DFT results

[MACE-MPA-0 (machine-learned potential)] SrMgAg₂ [R3̄m]: compression modulus = 29 GPa
[r2SCAN-L] Al4P3Sb [R3m]: formation energy from the elements = -0.56 eV per atom
[rev-vdW-DF2] NbPd2 [Immm]: average DOS within approximately ±0.2 eV of the Fermi level = 0.626 states/eV per atom, mean Fermi velocity ⟨vF⟩ = 5.401 10⁵ m/s
[DFT-PBEsol] KLiS [P4/nmm]: isotropic shear modulus μ (Hill approximation) = 19.16 GPa, polycrystalline Young's modulus (Hill) = 47.53 GPa, elastic tensor component C11 = 61.95 GPa, elastic tensor component C12 = 12.19 GPa, elastic tensor component C13 = 20.32 GPa
[DFT-PBEsol] TiRh₂Al₃ [P4/mmm]: formation energy from the elements = -0.85 eV per atom
[rVV10] Hf₂NbSe₂Te₄ [P3m1]: average volume per atom = 28.2 A^3/atom
[AM05] Ag₂GaAlSe₄ [I4̄]: calculated energy band gap = 0.72 eV
[DFT-HSE06] LaNi₂Sn [R3̄m]: average volume per atom = 20.1 A^3/atom
[DFT-PBEsol] LiNa₂BN₂ [I4/mmm] (remark: without LO-TO splitting): highest optical phonon frequency at Γ = 1695 cm⁻¹
[DFT-PBEsol] Zr2AgSi [P4/mmm]: elastic tensor component C44 = 65.72 GPa, direction-averaged Drude plasma frequency = 4.686 eV, intraband plasma frequency ωp (E ∥ ab) = 5.339 eV, c-axis unscreened plasma energy = 2.974 eV, orientation-averaged ρλ product = 10.76 10⁻¹⁶ Ω m², product of resistivity and electron mean free path in the ab plane = 8.360 10⁻¹⁶ Ω m²
[DFT-HSE06] In₂AlGaAs₂Sb₂ [Pm]: average volume per atom = 28.6 A^3/atom
[vdW-DF2] RhAl3S6 [R-3]: formation energy from the elements = -1.01 eV per atom
[SCAN+rVV10] Sr₃AsSb [Pmmn]: calculated minimum direct band gap = 1.184 eV
[SCAN+rVV10] Ba₂ZrTiO₆ [Fm3̄m]: calculated minimum direct band gap = 2.849 eV
[HSE12s] Cs₃KLi₄O₄ [P1]: calculated energy band gap = 2.93 eV
[rigid-ion Morse (force field)] Ca₂Zn₃O₅ [R3̄m]: average volume per atom = 10.8 A^3/atom
[v2-sregTM] Si₄C₃Ge [Pmm2], under 12 GPa pressure: average DOS within approximately ±0.2 eV of the Fermi level = 0.096 states/eV per atom
[r2SCAN+rVV10] B2 VRu [Pm3̄m], +1.5% equibiaxial strain in (110): average volume per atom = 13.5 A^3/atom [experiment: unstrained VRu (Pm-3m): volume 13.50 Å³/atom (diffraction)]
[PBEsol+D3(BJ)] In [I4/mmm], -1% uniaxial strain along [001]: average DOS within approximately ±0.2 eV of the Fermi level = 0.425 states/eV per atom, mean Fermi velocity ⟨vF⟩ = 15.59 10⁵ m/s, direction-averaged Drude plasma frequency = 11.16 eV, intraband plasma frequency ωp (E ∥ ab) = 11.00 eV, c-axis unscreened plasma energy = 11.46 eV, orientation-averaged ρλ product = 6.471 10⁻¹⁶ Ω m² [experiment: unstrained In (I4/mmm): plasma energy 10.9 eV (unrestricted Drude plus two-Lorentz fit)]
[DFT-r2SCAN] V4Mo [R-3m], at 8 GPa: cell parameter a = 4.203 Å, unit cell dimension c = 12.95 Å, density = 7.539 g/cc, mean nearest-neighbour distance = 2.551 Å, minimum first-shell coordination distance d_min of V = 2.538 Å, longest V–neighbour distance in the first coordination sphere = 3.008 Å
[SevenNet-0 (machine-learned potential)] WMo2AlC2 [P63/mmc]: elastic tensor component C44 = 60.62 GPa, Hill-averaged Poisson ratio = 0.380, polycrystalline longitudinal elastic wave velocity vl = 4.790 km/s, transverse elastic wave velocity in the polycrystal = 2.105 km/s, θD^el = 306.1 K
[AM05] Cd₂Mg₂STe₃ [P3m1]: average volume per atom = 31.3 A^3/atom
[evGW0@r2SCAN] AlBiO₄ [Cmcm]: calculated energy band gap = 2.02 eV
[DFT-r2SCAN] PdTeSe [P2₁/c], ε_[010] = +1.6%, uniaxial: average DOS within approximately ±0.4 eV of the Fermi level = 0.524 states/eV per atom